Computed values

formula  symmetry  theory  volume per atom [Å3/atom]  measured
Rb2Al2As2O7  P-3m1  r2SCAN meta-GGA  17.2  -
Ca2NH  Fd-3m  HSE06 hybrid DFT  16.0  volume 16.28 Å³/atom (293 K, diffraction)
TiRu2Al2  I4/mmm  r2SCAN meta-GGA  14.0  -
Li3CuZn2Te3Se  Cmc2_1  HSE06 hybrid DFT  23.2  -
Ca3SbH(BH4)2  P2_1  DFT (PBEsol)  12.2  -
CaCu2S2  P-3m1  r2SCAN meta-GGA  17.1  -
Bi2IBr  C2/m  rev-vdW-DF2  38.3  -
Ni2FeGa  Fm-3m  r2SCAN meta-GGA  11.6  -